Simulation summary

1. α-BeH2 [Ibam, No. 72]: r2SCAN0 cell length a 4.098 angstrom, cell length b 8.938 angstrom, unit cell dimension c 7.624 angstrom; vs expt.: a = 4.16, b = 9.082, c = 7.707 Å (diffraction, on the paper's own axes)